First-principles data

With BEEF-vdW, we obtain for VO (I-4m2) a formation energy of -1.65 eV/atom. In the lab, VO (Fm-3m) shows a formation enthalpy of -418 kJ/mol (298 K).
With DFT (PBEsol), we obtain for BaBF5 (Pmn21) an onset of strong absorption (10 per μm) of 8.660 eV, a reflectance at 589 nm of 4.369 %, a refractive index at 589 nm of 1.528, an extinction coefficient at 589 nm of 0.000, a refractive index at 193 nm of 1.654 and an extinction coefficient at 193 nm of 0.000.
Calculations on MoAg7 (I4/mmm) with DFT (PBEsol) (remark: not the ground state) yield a net magnetic moment of 0.00 μB/atom.
Calculations on Cs2TiBr4I2 (C2/m) (lattice fixed to that of Rb2TiBr4I2) with BEEF-vdW yield a theoretical smallest direct gap of 1.214 eV.
Calculations on Sr2Zn2GeSn (P-6m2) with PET-OMat-S (machine-learned potential) yield a volume of 27.0 Å³/atom.
Calculations on TiMn2B4 (Immm) with PET-OMat-S (machine-learned potential) yield a volume of 8.5 Å³/atom.
Calculations on Ga3Al2AsNP3 (C222_1) ((001) in-plane biaxial strain of +1.5%) with DFT (PBEsol) yield an energy relative to the unstrained cell of 3.557 meV/atom and a mean in-plane stress, positive in tension of 2.067 GPa.
Calculations on BeMg3S2Se2 (R3m) with PET-OMAD-S (machine-learned potential) yield a lowest optical phonon at the zone centre (negative if imaginary) of 39.08 cm⁻¹.
With rVV10, we obtain for CS2 (Cmce) (pressure: 4 GPa) a bulk modulus of 30 GPa.
Calculations on ZnRhF6 (R-3) with DFT (r2SCAN) yield a net magnetic moment of 0.12 μB/atom.
With hybrid DFT (HSE06), we obtain for ZrSiO4 (I41/amd) (-1% biaxial strain in the (110) plane) a volume of 10.8 Å³/atom. As measured, unstrained ZrSiO4 (I41/amd) has a volume of 10.95 Å³/atom (diffraction).
Calculations on NiPt (Pmma) (at 9 GPa) with TM yield a net magnetic moment of 0.54 μB/atom. In experiments on NiPt (disordered, Fm-3m) at ambient pressure, the saturation moment per atom is 0.25 μB (disordered, vibrating sample magnetometer).